Crystal	Space group	Method	Mean atomic volume [Å³ per atom]	experimental value
Cd2Cu4MnTi6	I4/mmm	r2SCAN	15.2	-
AlIn2S4Tl	C2/c	r2SCAN	27.1	-
Sn2GeO6	P21/c	r2SCAN	11.0	-
As2Ni2Sm	P4/nmm	r2SCAN	16.2	-
LiO4Ti3	P-31m	r2SCAN	10.3	-
CoCu49Ge6	Pmm2	r2SCAN	11.8	-
Y7Ir16AsO48	Cm	r2SCAN	12.3	-
monoclinic strontium aluminate	-	r2SCAN	13.7	volume = 13.71 Å³/atom (diffraction)
AuNa23O36Si12	P1	HSE06	13.2	-
BaInMg	P4/nmm	r2SCAN	34.5	-
BaNb3O6	Immm	r2SCAN	13.2	BaNb3O6 (R3m): volume = 13.19 Å³/atom (diffraction)
WN2	P6422	r²SCANh	20.6	WN2 (R-3m): volume = 13.18 Å³/atom (diffraction)
C2WY2	C2/c	r2SCAN	16.6	-
Pt2Re	P63/mmc	r2SCAN	15.0	-
Li17N17Zr9	P3m1	r²SCANh	10.5	-
CuGeO3	I41/amd	r²SCAN+U+rVV10	11.2	CuGeO3 (Pmma): volume = 11.98 Å³/atom (diffraction)